Computed values

Crystal	Symmetry	Case	Method	Remark	Result	experiment
K2InBiI6	R3	-	LC-ωPBE	-	calculated minimum direct energy gap 7.107 eV	-
In3Al2P2N2As	Pm	+3% strain along [001], no Poisson relaxation	DFT-HSE06	doubtful: the k-points may have missed a band edge, or a crossing of bands	calculated minimum direct energy gap 0.169 eV	-
NaTaI6	C2/m	-	mTASK	-	calculated minimum direct energy gap 1.920 eV	-
NaLiSn2Cl6	R3	-	WC	-	calculated minimum direct energy gap 3.232 eV	-
sinoite (disilicon dinitride oxide)	-	-	DFT-HSE06	-	calculated minimum direct energy gap 6.618 eV	-
In2PbZrO6	R3	-	GW (G0W0@r2SCAN)	-	calculated minimum direct energy gap 4.284 eV; median energy of optical excitations 8.269 eV	-
CoI3	C2/m	uniaxial strain ∥ [010]: +0.8%	DFT (LDA)	-	calculated minimum direct energy gap 0.545 eV	-
dibromogermane	C2/m	at the lattice parameters of GeH2Cl2	DFT-HSE06	-	calculated minimum direct energy gap 3.394 eV	-
LiLuNiSn	F-43m	-	LAK	-	calculated minimum direct energy gap 0.942 eV	-
Pb4SnS3Se2	I4/mmm	-	rSCAN	-	calculated minimum direct energy gap 0.333 eV	-
decane	P-1	-	HSE06+D3	-	calculated minimum direct energy gap 8.171 eV	-
rhombohedral molybdenum disulfide	-	applied [1-100]–[0001] shear of +1.5%	HSE06+D3	-	calculated minimum direct energy gap 2.287 eV; directionally averaged hole effective mass (harmonic mean) 0.712 mₑ; strain energy Es 0.198 meV/atom; τ 0.213 GPa	unstrained MoS2 (2H, P63/mmc): hole mass 0.8 m_e (in the basal plane, 20 K, ARPES)
H6SeSBr2	R3m	+1% biaxial (0001) strain at constant perpendicular cell length	rev-vdW-DF2	-	calculated minimum direct energy gap 4.129 eV	-
C18Br6	Fdd2	at 4.5 GPa	PBEsol+D3(BJ)	-	calculated minimum direct energy gap 1.235 eV	-
C2H2N4O12	P2_1/c	(010)-plane biaxial strain: -1.2%	DFT (LDA)	-	calculated minimum direct energy gap 3.970 eV	-
brannerite-type zinc metavanadate	C2/m	(010)-plane biaxial strain: -1.5%	GLLB-SC	-	calculated minimum direct energy gap 3.521 eV	unstrained ZnV2O6 (C2/m): smallest direct gap 2.6 eV (powder, diffuse reflectance)